{"formula": "Ni₂IrCoSi₈", "sg": "#166", "case": "-2% uniaxial deformation along [0001]", "xc": "PBEsol", "unit cell dimension a [Å]": 3.861, "lattice parameter c [Å]": 37.06, "ρ [g/cm3]": 6.174, "average nearest-neighbor distance [Å]": 2.304, "shortest center-to-vertex distance in the Ni coordination polyhedron [Å]": 2.294, "longest Ni bond length in the first coordination shell [Å]": 2.351}
{"formula": "Sn₃HfO₆", "sg": "#123", "case": "pressurized to 6 GPa", "xc": "PBEsol", "unit cell dimension a [Å]": 4.051, "lattice parameter c [Å]": 8.028, "ρ [g/cm3]": 7.947, "average nearest-neighbor distance [Å]": 2.174, "shortest center-to-vertex distance in the Hf coordination polyhedron [Å]": 2.026, "longest Hf bond length in the first coordination shell [Å]": 2.032}
{"formula": "Mo₂WSi₆", "sg": "#21", "xc": "PBEsol", "unit cell dimension a [Å]": 4.577, "cell length b [Å]": 7.922, "lattice parameter c [Å]": 6.577, "ρ [g/cm3]": 7.578, "average nearest-neighbor distance [Å]": 2.551, "shortest center-to-vertex distance in the Si coordination polyhedron [Å]": 2.542}
{"formula": "AuCuGa2O4", "sg": "P-6m2", "case": "at 9 GPa", "xc": "PBEsol", "unit cell dimension a [Å]": 2.926, "lattice parameter c [Å]": 11.78, "ρ [g/cm3]": 8.823, "average nearest-neighbor distance [Å]": 1.922, "shortest center-to-vertex distance in the Ga coordination polyhedron [Å]": 1.963, "longest Ga bond length in the first coordination shell [Å]": 1.969}
{"formula": "SiO₂", "sg": "#227", "case": "(111) biaxial strain, ε = +1%", "xc": "PBEsol", "unit cell dimension a [Å]": 7.462, "ρ [g/cm3]": 1.922, "average nearest-neighbor distance [Å]": 1.613, "shortest center-to-vertex distance in the Si coordination polyhedron [Å]": 1.609, "longest Si bond length in the first coordination shell [Å]": 1.618, "strain perpendicular to the (111) plane [%]": -0.729, "experimental value": "unstrained SiO2 (high cristobalite, Fd-3m): a = 7.12 Å (high-temperature form); unstrained SiO2 (β-cristobalite, Fd-3m): density = 2.2 g/cm³"}
{"formula": "L12 Al₃Li", "xc": "PBE", "unit cell dimension a [Å]": 4.030, "ρ [g/cm3]": 2.231, "average nearest-neighbor distance [Å]": 2.849, "shortest center-to-vertex distance in the Al coordination polyhedron [Å]": 2.849, "longest Al bond length in the first coordination shell [Å]": 2.849, "experimental value": "a = 4.01 Å (δ' (L1_2), precipitate in Al-Li alloys)"}
{"formula": "ordered InP₀.₅Sb₀.₅", "sg": "#156", "xc": "PBEsol", "unit cell dimension a [Å]": 4.368, "lattice parameter c [Å]": 7.220, "ρ [g/cm3]": 5.322, "average nearest-neighbor distance [Å]": 2.622}
{"formula": "Ni2Ge", "sg": "P63/mmc", "xc": "r2SCAN", "unit cell dimension a [Å]": 3.980, "lattice parameter c [Å]": 5.035, "ρ [g/cm3]": 9.135, "average nearest-neighbor distance [Å]": 2.371, "shortest center-to-vertex distance in the Ni coordination polyhedron [Å]": 2.298, "longest Ni bond length in the first coordination shell [Å]": 2.620, "experimental value": "a = 3.96 Å (NiAs type)"}
{"formula": "ordered Zr₀.₂₅Ti₁.₇₅N", "sg": "#38", "case": "-1% uniaxial deformation along [001]", "xc": "PBE", "unit cell dimension a [Å]": 6.158, "cell length b [Å]": 7.025, "lattice parameter c [Å]": 7.109, "ρ [g/cm3]": 5.209, "average nearest-neighbor distance [Å]": 2.074, "shortest center-to-vertex distance in the Ti coordination polyhedron [Å]": 2.029}
{"formula": "wurtzite CdS", "xc": "PBE", "unit cell dimension a [Å]": 4.200, "lattice parameter c [Å]": 6.836, "ρ [g/cm3]": 4.594, "average nearest-neighbor distance [Å]": 2.568, "shortest center-to-vertex distance in the S coordination polyhedron [Å]": 2.568, "longest S bond length in the first coordination shell [Å]": 2.574, "experimental value": "a = 4.16, c = 6.76 Å (wurtzite, 300 K), density = 4.8261 g/cm³ (greenockite, X-ray)"}
{"formula": "orthorhombic ZnSb", "case": "-1% uniaxial deformation along [100]", "xc": "r2SCAN", "unit cell dimension a [Å]": 6.155, "cell length b [Å]": 7.752, "lattice parameter c [Å]": 8.158, "ρ [g/cm3]": 6.387, "average nearest-neighbor distance [Å]": 2.662, "shortest center-to-vertex distance in the Zn coordination polyhedron [Å]": 2.660, "experimental value": "ZnSb (orthorhombic ZnSb, Pbca): a = 6.205, b = 7.746, c = 8.103 Å (300 K, powder XRD, on the paper's own axes); unstrained ZnSb (Pbca): density = 6.33 g/cm³ (300 K)"}
{"formula": "AlB₃N₄", "sg": "#156", "case": "(112̄0) biaxial strain, ε = -2%", "xc": "PBE", "unit cell dimension a [Å]": 2.671, "lattice parameter c [Å]": 8.797, "ρ [g/cm3]": 3.479, "average nearest-neighbor distance [Å]": 1.565, "shortest center-to-vertex distance in the N coordination polyhedron [Å]": 1.503, "longest N bond length in the first coordination shell [Å]": 1.650}